Computed values

## Zr2HfO6 in C2, +1.2% uniaxial strain along [100]
PBEsol results
m_e*: 0.64 m_0

## rutile SnO2 in P42/mnm
PBE results
remark: without LO-TO splitting
highest phonon wavenumber at q = 0 (without LO–TO splitting): 705 cm^-1
experiment: highest zone-centre phonon = 776 cm⁻¹ (rutile, B2g Raman)

## Ir2CoSi6 in P-3m1, +1% uniaxial strain along [1-100]
PBE results
average volume per atom: 15 A^3/atom

## FeBi2LuO6 in R-3, at 20 GPa
BLYP results
DOS within ~0.2 eV of E_F: 0.402 states/eV per atom
spin polarization around the Fermi energy: -99.79 %
maximum local spin moment: 0.887 μB

## Ti4Si3Ge in P2/m, +2% biaxial strain in the (100) plane, other dimensions held
r2SCAN results
DOS within ~0.2 eV of E_F: 0.503 states/eV per atom
strain-induced change in total energy: 12.13 meV per atom
average in-plane stress (tensile positive): 6.363 GPa

## GeSe2 in I-42d, +3% uniaxial strain along [001]
PBE results
lowest ω_opt(Γ) (< 0 if imaginary): 46.10 cm^-1

## SnHf3O8 in I-42m
revTPSS results
remark: doubtful: it includes the strain energy of another functional's geometry
ΔH_f: -3.1 eV atom⁻¹

## β-HgCu2I4 in I-42m, +2.4% biaxial strain in the (100) plane, other dimensions held
PBEsol results
m_e*: 0.16 m_0

## W2Re2Se7Te in P3m1
PBE+D3(BJ) results
ΔH_f: -0.2 eV atom⁻¹

## ZnCdSSe in P3m1, at 4 GPa
Stillinger-Weber (force field) results
average volume per atom: 22 A^3/atom

## NiFe3Sb4 in P2/m
SevenNet-l3i5 (machine-learned potential) results
polycrystalline shear modulus in the Voigt-Reuss-Hill approximation: 41.12 GPa
VRH Young's modulus: 110.4 GPa
Hill-averaged Poisson ratio: 0.342
polycrystalline longitudinal elastic wave velocity v_l: 4.448 km s⁻¹
isotropic aggregate V_S: 2.181 km s⁻¹
Debye temperature from elastic constants: 282.9 K

## In2PCl in R-3m
r2SCAN results
DOS within ~0.2 eV of E_F: 0.354 states/eV per atom
average band velocity magnitude at E_F: 5.909 10⁵ m/s

## PbMgCl2Br2 in Cm
PET-OMat-S+D3(BJ) (machine-learned potential) results
average volume per atom: 29 A^3/atom

## SnMnCaO4 in Imma
PBE results
net spin moment: 0.7 μ_B/atom

## InTe, ultrathin sheet
PET-OMat-S (machine-learned potential) results
mean in-plane stiffness (2D Young's modulus): 37.43 N/m

## Ti5C2N3 in C2/m, +1.5% biaxial strain in the (001) plane
r2SCAN results
DOS within ~0.2 eV of E_F: 0.344 states/eV per atom
strain-induced change in total energy: 8.264 meV per atom
average in-plane stress (tensile positive): 9.010 GPa

## C14 Laves phase Fe2Ti, +1.2% uniaxial strain along [0001]
PBE results
remark: doubtful
mean transverse strain ε_trans: -0.300 %

## LiMgBO3 in C2/c
MACE-MPA-0 (machine-learned potential) results
remark: without LO-TO splitting
highest phonon wavenumber at q = 0 (without LO–TO splitting): 1242 cm^-1

## Mg2HgSTe2 in P3m1
PBE results
lowest ω_opt(Γ) (< 0 if imaginary): 26.11 cm^-1

## TiTaNi3Al3 in R3m
PET-OMat-S (machine-learned potential) results
average volume per atom: 14 A^3/atom

## RuTa in P4/mmm
PBEsol results
average volume per atom: 15 A^3/atom
experiment: volume = 15.37 Å³/atom (diffraction)

## Y2AgGe2 in P4/mbm
WC results
remark: doubtful: it includes the strain energy of another functional's geometry
ΔH_f: -0.8 eV atom⁻¹

## NbLaO4 in P-4m2
r2SCAN results
remark: doubtful
m_e*: 0.73 m_0

## VTiO4 in I-4m2, +3.6% biaxial strain in the (001) plane, other dimensions held
PBE results
DOS within ~0.2 eV of E_F: 0.610 states/eV per atom
spin polarization around the Fermi energy: 98.51 %
maximum local spin moment: 1.004 μB
strain-induced change in total energy: 37.52 meV per atom
average in-plane stress (tensile positive): 13.58 GPa

## β-quartz SiO2, at 10 GPa
non-SCC DFTB (tight binding) results
average volume per atom: 12 A^3/atom
experiment: SiO2 (P6222) at ambient pressure: volume = 13.23 Å³/atom (diffraction)

## Ga3AsSb2 in I-4m2
PBEsol results
lowest ω_opt(Γ) (< 0 if imaginary): 50.28 cm^-1

## In3P2As in I-4m2, -1.6% biaxial strain in the (100) plane
LDA results
remark: doubtful: the gap is so narrow that the bands may be crossed or inverted
calculated energy gap: 0.1 eV

## ZrTiN2 in P-6m2
SCAN results
calculated energy gap: 0.0 eV

## Ca2NI in R-3m, -3% uniaxial strain along [11-20], other dimensions held
PBEsol+D3(BJ) results
strain-induced change in total energy: 8.694 meV per atom
longitudinal stress in uniaxial tension (+) or compression (−): -4.540 GPa

## ZnMgTe2 in Pmn21
vdW-DF results
remark: doubtful: it includes the strain energy of another functional's geometry
ΔH_f: -0.7 eV atom⁻¹

## TiZrNb2O8 in Pmm2
revTPSS results
maximum local spin moment: 0.660 μB

## CdMgTe2 in P4/mmm, -0.5% uniaxial strain along [001]
PET-OMAD-S (machine-learned potential) results
strain-induced change in total energy: 0.201 meV per atom
longitudinal stress in uniaxial tension (+) or compression (−): -0.495 GPa